Computed values

ScZr2Ni2 in P4/mbm by DFT (PBEsol) => electronic DOS in a window of about ±0.2 eV centered on the Fermi energy 0.976 states/eV per atom, Hill-averaged shear modulus G_H 35.38 GPa, E_Hill 97.01 GPa, elastic stiffness coefficient c11 156.4 GPa, elastic stiffness coefficient c12 125.7 GPa, elastic stiffness coefficient c13 95.40 GPa
monoclinic TaWMo2Se8 in Cm, #8 by TM => electronic DOS in a window of about ±0.4 eV centered on the Fermi energy 0.314 states/eV per atom
Zr2CuGe4 in Cmcm by DFT (PBEsol) => formation energy -0.63 eV atom⁻¹
Y4Al2O9 in P21/c, neutral O vacancy (site 4 of 9), 60-atom cell, from the pure elements by r2SCAN+D3(BJ) => E_form 6.66 eV
orthorhombic Rb2Mg3GeP4 in C222, #21 by HSE06 hybrid DFT => cell length a 5.990 Å, cell length b 14.42 Å, lattice parameter c 5.997 Å
monoclinic aluminum arsenate in P2_1, #4 by DFT (PBEsol) => formation energy -2.00 eV atom⁻¹ [expt.: AlAsO4 (P3121): formation enthalpy = -1431.1 kJ/mol (298.15 K)]
Mo4Ni3 in Cmmm, Cr substituting for Mo (15-fold site), 1 in 16 by HISS (remark: doubtful: the cells may be in different spin or electronic states, so their differences needn't come from the stated change) => electronic DOS in a window of about ±0.4 eV centered on the Fermi energy 0.422 states/eV per atom
orthorhombic GeCu2O4 in Fddd, #70 by PBEsol+U => maximum local spin moment 0.694 μB [expt.: GeCu2O4 (I41/amd): ordered moment = 0.89 μB (for Cu, 2 K, neutron powder diffraction)]
rhombohedral tungsten trioxide in R-3c, #167 by DFT (PBEsol) (remark: doubtful) => hole conductivity effective mass (directional harmonic mean) 1.880 m0
tetragonal YbCr2Si2(100) slab in I4/mmm, #139, slab thickness = 3.7 Å by PBEsol+SOC (remark: 4f moments left out) => electronic DOS in a window of about ±0.2 eV centered on the Fermi energy 1.000 states/eV per atom, maximum local spin moment 0.010 μB
hexagonal MoCo5(10-10) slab in P-62m, #189, slab thickness = 7.5 Å by r2SCAN meta-GGA => surface formation energy 2.63 J/m^2
trigonal Nb2VCN2 in P3m1, #156, S_C (6-fold site), on 1 of 8 sublattice sites by GAM (remark: doubtful: it includes the strain energy of another functional's geometry) => substitution energy 1.35 eV
CdZn3SnO6 in R3m, neutral O vacancy (next to 4 Zn), 33-atom cell, from the pure elements by r2SCAN meta-GGA => E_form 2.87 eV
orthorhombic YAgSi(010) slab in Pnma, #62, slab thickness = 8.3 Å by r2SCAN meta-GGA => surface formation energy 1.53 J/m^2
trigonal Sr6Pt2Au(11-20) slab in P-31m, #162, slab thickness = 3.7 Å by PET-OMat-S (machine-learned potential) => surface formation energy 0.55 J/m^2
orthorhombic Bi2SSe2(010) slab in Pnma, #62, slab thickness = 4.1 Å by DFT (PBEsol) => surface formation energy 0.28 J/m^2